Benchmark for 3R-Gd2Co7

Volume. Calculations give 14.53 Å³/atom with DFT (r2SCAN). In the lab it is 14.70 Å³/atom (diffraction).